Computed values

RbCl5 in Cm, monoclinic by r2SCAN+rVV10 -> cell volume per atom 30.3 Å3/atom
NbOs3 in P6_3/mmc, hexagonal by DFT (r2SCAN) -> cell volume per atom 14.9 Å3/atom
TiTc in Pm-3m, cubic by DFT (r2SCAN) -> cell volume per atom 14.8 Å3/atom; vs measured: volume 15.04 Å³/atom (diffraction)
ordered PbI1.5Br0.5 in P2_1/m, monoclinic by r2SCAN+rVV10 -> cell volume per atom 36.0 Å3/atom